Simulation summary

r2SCAN+rVV10 predicts that RaSrSi2N4 in P2_1/c has an elastic shear modulus of 27 GPa and a modulus of elasticity of 74 GPa.

r2SCAN predicts that Ag2CdGeS4 in Pna21 has an elastic shear modulus of 16 GPa and a modulus of elasticity of 43 GPa.

r2SCAN gives CsBaHf4Sb4N2 in P4/mmm an elastic shear modulus of 38 GPa and a modulus of elasticity of 92 GPa.

r2SCAN predicts that Nb2CuZn2Al in C2/m has an elastic shear modulus of 101 GPa and a modulus of elasticity of 251 GPa.

r2SCAN+rVV10 predicts that LaPtCd2 in Cmcm has an elastic shear modulus of 34 GPa and a modulus of elasticity of 91 GPa.

r2SCAN predicts that MgFeIr3Be in P3m1 has an elastic shear modulus of 113 GPa and a modulus of elasticity of 291 GPa.

r2SCAN gives ThAgAsO in P4/nmm an elastic shear modulus of 59 GPa and a modulus of elasticity of 153 GPa.

r2SCAN predicts that scheelite-type HfSiO4 has an elastic shear modulus of 123 GPa and a modulus of elasticity of 319 GPa. In experiments on HfSiO4 (I41/amd), the Young's modulus is 297 GPa (powder, nanoindentation).

r2SCAN gives Ba2GaNbO6 in P6_3/mmc an elastic shear modulus of 85 GPa and a modulus of elasticity of 215 GPa.

r2SCAN gives BaThZn2Si2 in P-3m1 an elastic shear modulus of 53 GPa and a modulus of elasticity of 128 GPa.

r2SCAN+rVV10 predicts that NaCa7Cu6O12Cl4 in Amm2 has an elastic shear modulus of 55 GPa and a modulus of elasticity of 137 GPa.

r2SCAN predicts that La8ScTi3Ru4O24 in P-1 has an elastic shear modulus of 66 GPa and a modulus of elasticity of 176 GPa.

r2SCAN+rVV10 predicts that beta-SbO2 in C2/c has an elastic shear modulus of 78 GPa and a modulus of elasticity of 188 GPa.

r2SCAN gives ZnAlAsTe in P-421m an elastic shear modulus of 33 GPa and a modulus of elasticity of 84 GPa.

PBEsol gives VRe4B3 in I4/mcm an elastic shear modulus of 126 GPa and a modulus of elasticity of 338 GPa.

r2SCAN gives Ba5Pt2Ga2O5 in P4/nmm an elastic shear modulus of 32 GPa and a modulus of elasticity of 86 GPa.